Computed values

We ran PBE+U on PdV2O6 in R3, no. 146 and found that its volume is 12.8 A^3/atom.
We ran MACE-MPA-0 (machine-learned potential) on SrAl2NbO6 in P4/mmm, no. 123 and found that its volume is 10.2 A^3/atom.
When ordered Ga0.25Al0.75As in P2/m, no. 10 (-1% (100) biaxial strain) is calculated with DFT (PBE), the volume is 18.8 A^3/atom.
When L10 CoPt is calculated with MS2, the volume is 13.3 A^3/atom. In the lab, it shows a volume of 13.34 Å³/atom (diffraction).
When cadmoselite (cadmium selenide) (+1.5% (0001) biaxial strain) is calculated with DFT (PBEsol), the volume is 28.5 A^3/atom. Measurements on unstrained CdSe (P63mc) find a volume of 28.05 Å³/atom (diffraction).
When HfZr2N3 in P-3m1, no. 164 is calculated with DFT (PBE), the volume is 12.0 A^3/atom.
We ran MACE-MPA-0 (machine-learned potential) on Pb2NbSnO6 in P4/mmm, no. 123 and found that its volume is 14.0 A^3/atom.
We ran r2SCAN meta-GGA on ordered Ge0.75Si0.25O2 in P2/m, no. 10 and found that its volume is 8.9 A^3/atom.
We ran PBE+D3(BJ) on Zn3S2Se in C222 and found that its volume is 18.5 A^3/atom.
When Sr2TiRuO6 in I4/m, no. 87 (-3.6% (100) biaxial strain) is calculated with MACE-MPA-0 (machine-learned potential), the volume is 12.0 A^3/atom.
We ran RPBE on α-iron and found that its volume is 11.7 A^3/atom. As measured, it has a volume of 11.73 Å³/atom (diffraction).
We ran MACE-MPA-0 (machine-learned potential) on tin sesquioxide in P2_1/c, no. 14 and found that its volume is 14.6 A^3/atom.